Computed values

Formula  Space group  Case  Functional  Remark  Result  measured
zinc-blende AlP  F-43m  -  PBEsol  -  electron effective mass 0.32 m_0  -
Na2AgBi3S6  C2/m  +1% biaxial strain in the (001) plane, other dimensions held  PBE  -  electron effective mass 0.24 m_0  -
GeSi$_{7}$  Pmm2, #25  at 3 gigapascals  PBEsol  -  mean atomic volume 19.7 A^3/atom  -
MgZn3O4  I-42m  -0.75% biaxial strain in the (001) plane  PBE  -  lowest Γ-point phonon frequency excluding acoustic modes (imaginary reported as negative) 132.5 1/cm  -
ZrTi2N3  Immm  -  PBEsol  -  a-axis lattice constant 3.059 Å; unit cell dimension b 4.350 Å; c-axis length 9.197 Å; theoretical density 6.214 g/cm3; average distance from each atom to its closest neighbor 2.120 Å  -
TaVO5  Pmc21  on the lattice of TaNbO5  r2SCANh  -  calculated energy gap 2.33 eV  -
HfMoN$_{3}$Ti  I4mm, #107  -  revTPSS  doubtful: the k-mesh, or the interpolation on it, may be too coarse  density of states within about 0.2 eV of the Fermi energy 0.386 states/eV per atom  -
Mg3ZnO4  P4/mmm  at 10 GPa  MACE-MPA-0+D3(BJ) (machine-learned potential)  without LO-TO splitting  highest Γ-point phonon frequency 607 1/cm  -
Mo$_{2}$S$_{7}$TeV$_{2}$  P3m1, #156  biaxially strained by +1% in the (0001) plane  PBE+D3(BJ)  -  a-axis lattice constant 3.221 Å; c-axis length 23.81 Å; theoretical density 5.013 g/cm3; average distance from each atom to its closest neighbor 2.407 Å; shortest Mo–neighbor distance in the first coordination shell 2.383 Å; d$_{max}$ from Mo to its first coordination shell 2.415 Å  -
CrS$_{4}$V  P-6m2, #187  -  PBE+D3(BJ)  -  density of states within about 0.2 eV of the Fermi energy 0.359 states/eV per atom; spin polarisation in the vicinity of the Fermi level -21.62 %; maximum site-projected spin moment 0.558 μB  -
SSeW  P-3m1, #164  biaxially strained by +2.4% in the (0001) plane  r2SCAN+rVV10  -  calculated energy gap 0.79 eV  SSeW (P3m1): optical gap 1.89 eV (film, 1 layer, 4 K, reflectance contrast and photoluminescence)
AgAuPb$_{4}$  I422, #97  -  PBE  -  mean atomic volume 26.9 A^3/atom  -
Bi  Fm-3m  -  PBEsol+SOC  doubtful  density of states within about 0.2 eV of the Fermi energy 0.651 states/eV per atom  -
Li$_{2}$Mg  Fd-3m, #227  -  LDA  -  lowest Γ-point phonon frequency excluding acoustic modes (imaginary reported as negative) 99.90 1/cm  -
SSeZn$_{2}$  P-4m2, #115  -  r2SCAN  without LO-TO splitting  highest Γ-point phonon frequency 286 1/cm  -
Ge$_{2}$N$_{8}$SiSn$_{3}$  Pm, #6  -  HSE06@PBE  -  calculated minimum direct band gap 2.029 eV  -
HgMnTe$_{2}$  P-3m1, #164  -  WC  doubtful: it includes the strain energy of another functional's geometry  E$_{f}$ -0.09 eV/atom  -
Ge$_{2}$HfNiSi$_{2}$  F222, #22  at 3 gigapascals  PBE  -  a-axis lattice constant 4.968 Å; unit cell dimension b 8.109 Å; c-axis length 9.130 Å; theoretical density 7.921 g/cm3; average distance from each atom to its closest neighbor 2.669 Å; shortest Ge–neighbor distance in the first coordination shell 2.681 Å  -
Ti3AlC  Pm-3m  -  r2SCAN  -  density of states within about 0.2 eV of the Fermi energy 0.573 states/eV per atom  -
BiSbSnTe$_{4}$  -  nanosheet  PBE  -  m$_{h}$* (harmonic average over directions) 0.205 m_0  -
Bi$_{2}$Ga$_{4}$PSb  I-42m, #121  at 1 gigapascals  r2SCAN  -  mean atomic volume 27.4 A^3/atom  -
FeCo9  Amm2  -1% uniaxial strain along [010]  PBE  -  net magnetization 1.70 μB/atom  -
Co$_{2}$Fe$_{2}$NiPt  P4mm, #99  biaxially strained by +2.4% in the (001) plane  EAM (force field)  -  ΔE vs. the undeformed cell 6.676 meV atom⁻¹; average in-plane stress (tensile positive) 3.883 GPa  -
Co$_{2}$Cu$_{3}$Ni  P-3m1, #164  -  PET-OMat-S (machine-learned potential)  -  C$_{11}$ 295.1 GPa; C$_{12}$ 126.2 GPa; C$_{13}$ 77.25 GPa; C$_{33}$ 347.9 GPa; C$_{44}$ 39.15 GPa  -